Calculated properties

With r²SCAN, we obtain for InGaTlSb3 (No. 9) a mean distance from the Tl site to its 4 nearest neighbours of 2.881 Å.

With r²SCAN, we obtain for Ba4SrAu2S7O (No. 8) (+3% (100) biaxial strain, out-of-plane dimension fixed) an energy relative to the unstrained cell of 11.07 meV/atom and a mean in-plane stress, positive in tension of 2.032 GPa.

Calculations on SrI2 (P-62m) with GGA-PBEsol yield a volume of 36 Å³ per atom. In the lab, SrI2 (Pbca) shows a volume of 41.18 Å³/atom (diffraction).

Calculations on W2Au3Zn (No. 123) with HSE yield a calculated band gap of 0.0 eV.

With HSE, we obtain for Cs2SeF2BrCl3 (No. 42) a calculated band gap of 3.2 eV.

Calculations on Ba2MnO2Cl2 (No. 139) with PBEsol+SOC (remark: not the ground state) yield a net magnetic moment of 0.7 μB per atom.

Calculations on InGa3AlP5 (R3m) with PET-OMAD-S (machine-learned potential) yield a lowest optical phonon at the zone centre (negative if imaginary) of 44.66 cm⁻¹, a mean lattice thermal conductivity at 300 K of 29.37 W/(m K), a lattice thermal conductivity across the c axis at 300 K of 35.37 W/(m K) and a mean lattice thermal conductivity at 300 K with a single isotope of each element of 30.12 W/(m K).

With GGA-PBEsol, we obtain for LiHfNO (P-6m2) a bulk modulus of 176 GPa.